- AlZr3 in Pm-3m, at 4 GPa: PBEsol electron-phonon resistivity at 300 K 28.9 μΩ cm [experiment: AlZr3 (Pm-3m) at ambient pressure: resistivity 93 μΩ cm (293 K)]
- hcp hafnium metal: PBEsol (remark: doubtful) electron-phonon resistivity at 300 K 29.8 μΩ cm [experiment: resistivity 35.1 μΩ cm (hcp, 293 K)]
- delta′-niobium(III) nitride: PBEsol electron-phonon resistivity at 300 K 14.8 μΩ cm [experiment: NbN (phase not stated): resistivity 78 μΩ cm]
- Ru2GeSi in P4/mmm: r²SCAN electron-phonon resistivity at 300 K 5.0 μΩ cm
- TaP (tantalum monophosphide) in P63/mmc: r²SCAN electron-phonon resistivity at 300 K 33.9 μΩ cm [experiment: TaP (I41md): resistivity 77.98 μΩ cm (single crystal, in the basal plane, 300 K, dc transport in a PPMS)]
- NbVN2 in P-6m2: PBEsol (remark: doubtful) electron-phonon resistivity at 300 K 31.1 μΩ cm
- cubic lanthanum dihydride, at 10 GPa: r²SCAN electron-phonon resistivity at 300 K 16.7 μΩ cm [experiment: LaH2 (Fm-3m) at ambient pressure: resistivity 30 μΩ cm (295 K)]
- B2 cobalt monoaluminide in Pm-3m, at 15 GPa: PBEsol electron-phonon resistivity at 300 K 3.1 μΩ cm [experiment: CoAl (Pm-3m) at ambient pressure: resistivity 16.6 μΩ cm]
- Nb2MoZrN4 in P-6m2: PBEsol electron-phonon resistivity at 300 K 51.4 μΩ cm
- RhCuAl2 in P4/mmm: PBEsol electron-phonon resistivity at 300 K 10.4 μΩ cm
- alpha-titanium in P63/mmc: PBEsol electron-phonon resistivity at 300 K 52.1 μΩ cm [experiment: resistivity 42 μΩ cm (α, hcp, 293 K)]
- fcc Ir in Fm-3m, +1.2% uniaxial strain along [001]: PBEsol electron-phonon resistivity at 300 K 4.5 μΩ cm [experiment: unstrained Ir (Fm-3m): resistivity 5.3 μΩ cm (293 K)]